SCAN gives MgLaYO4 in Aem2 (remark: doubtful) a harmonic mean of the directional hole effective masses of 1.834 m₀.
When InP (P63mc) is measured, the hole mass is 0.81 m_e (nanostructure, along c, magneto-photoluminescence up to 29 T). r²SCAN+D3(BJ) gives wurtzite InP a harmonic mean of the directional hole effective masses of 0.208 m₀.
r²SCAN+D3(BJ) predicts that C6H10Cl4N4Pt in P-1 (at 1.5 GPa) (remark: doubtful) has a harmonic mean of the directional hole effective masses of 3.116 m₀.
GGA-PBEsol predicts that Bi2WO6 in Aea2 (+1% biaxial strain in the (100) plane) has a harmonic mean of the directional hole effective masses of 3.999 m₀, a strain energy of 1.071 meV/atom and an average in-plane stress (σxx + σyy)/2 (tensile > 0) of 1.198 GPa.
r²SCAN predicts that ScInGaCoO₆ in R3 (remark: doubtful) has a harmonic mean of the directional hole effective masses of 4.208 m₀.
r²SCAN+rVV10 predicts that C₆H₁₄N₈NiO₂ in P2₁/c (at p = 4 GPa) (remark: doubtful) has a harmonic mean of the directional hole effective masses of 3.720 m₀.
rev-vdW-DF2 predicts that PtSi₂O₄ in P2₁/c (uniaxial [100] strain of -1%) (remark: doubtful) has a harmonic mean of the directional hole effective masses of 0.657 m₀.
r²SCAN gives SnB₂TiO₆ in R3̄ a harmonic mean of the directional hole effective masses of 1.101 m₀.
GGA-PBEsol gives SrMg₃PbN₄ in Cm ([001] axis strained by +3%, remaining dimensions unchanged) (remark: doubtful: the gap is so narrow that the bands may be inverted) a harmonic mean of the directional hole effective masses of 1.155 m₀.
GLLB-SC predicts that Li₄Sr₄Bi₃Sb in I4mm (uniaxial [100] strain of -0.75%) has a harmonic mean of the directional hole effective masses of 0.249 m₀.
GGA-PBEsol predicts that Li5HF4 in R-3m (+4.5% biaxial strain in the (0001) plane) has a harmonic mean of the directional hole effective masses of 1.609 m₀, a strain energy of 14.48 meV/atom and an average in-plane stress (σxx + σyy)/2 (tensile > 0) of 5.929 GPa.
rVV10 predicts that C11H17NO3 in P1 (+0.75% uniaxial strain along [001]) (remark: doubtful) has a harmonic mean of the directional hole effective masses of 4.442 m₀.
rev-vdW-DF2 gives 3R-Lu₂CCl₂ (remark: doubtful) a harmonic mean of the directional hole effective masses of 0.921 m₀.
r²SCAN+D3(BJ)-ATM gives C₁₆H₁₄IN₃S₂ in P1 (at p = 4.5 GPa) a harmonic mean of the directional hole effective masses of 6.240 m₀.
GGA-PBEsol gives Pb2BeSTe2 in I4/mmm a harmonic mean of the directional hole effective masses of 0.384 m₀.
GGA-PBEsol predicts that CsLaPbF₆ in P31c (P3 ordering, 100% unlike pairs) (remark: doubtful) has a harmonic mean of the directional hole effective masses of 8.482 m₀.
GGA-PBEsol gives Co₄Sb₄SeS₃ in R3 (using the Ir₄Sb₄SeS₃ cell parameters) a harmonic mean of the directional hole effective masses of 0.563 m₀.
LDA+U predicts that Cs₂UO₂Cl₄ in C2/m (biaxially strained by +1.5% in the (001) plane) (remark: doubtful) has a harmonic mean of the directional hole effective masses of 3.980 m₀.
r²SCAN gives Ca₂PtO₄ in Cmmm (at p = 12 GPa) (remark: doubtful) a harmonic mean of the directional hole effective masses of 1.618 m₀.
r²SCAN gives La3CuGeS7 in P63 (on the lattice of La3CuPbS7) a harmonic mean of the directional hole effective masses of 1.455 m₀.
r²SCAN+D3(BJ) gives C14H4S12 in P-1 (-3% biaxial strain in the (001) plane) (remark: doubtful) a harmonic mean of the directional hole effective masses of 1.498 m₀.
PBEsol+D3 predicts that C9H5N in P-1 (at 1.5 GPa) (remark: doubtful) has a harmonic mean of the directional hole effective masses of 2.080 m₀.
Experimentally, unstrained Ga2Te3 (α, cubic, F-43m) has a hole mass of 0.23 m_e. GGA-PBEsol predicts that Ga₂Te₃ in I4₁md (using the Al₂Te₃ cell parameters) has a harmonic mean of the directional hole effective masses of 0.288 m₀.
r²SCAN+D3(BJ) gives HBr phase III a harmonic mean of the directional hole effective masses of 1.227 m₀.
Measurements on unstrained FeSi2 (Cmce) find a hole mass of 0.9 m_e (multi-band fit to Udono's measured conductivity). GLLB-SC gives orthorhombic FeSi₂ (biaxially strained by +3% in the (100) plane) a harmonic mean of the directional hole effective masses of 0.259 m₀.
AM05 gives CsLi₂I₃ in P4̄m2 (remark: doubtful) a harmonic mean of the directional hole effective masses of 1.820 m₀.
r²SCAN predicts that BaTa₂As₂O₁₁ in R3̄m (remark: doubtful) has a harmonic mean of the directional hole effective masses of 1.572 m₀.
r²SCAN gives Au2Se in Pn-3m a harmonic mean of the directional hole effective masses of 0.697 m₀, a polycrystalline shear modulus in the Voigt-Reuss-Hill approximation of 2.37 GPa, a modulus of elasticity (Hill average) of 7.03 GPa, a C11 of 66.15 GPa and a C12 of 62.28 GPa.
HLE16 predicts that In2Se5 in Cc (-1% uniaxial strain along [100]) has a harmonic mean of the directional hole effective masses of 1.988 m₀.
r²SCAN-L gives Li₂LaYS₄ in I4̄m2 a harmonic mean of the directional hole effective masses of 1.185 m₀ and a median energy of optical excitations of 5.996 eV.
HSE06+D3(BJ) gives C₁₀H₄F₃NO₂S in P2₁/c (at p = 6 GPa) (remark: doubtful) a harmonic mean of the directional hole effective masses of 3.984 m₀.
LDA gives ilmenite-type ZnSnO₃ a harmonic mean of the directional hole effective masses of 2.077 m₀.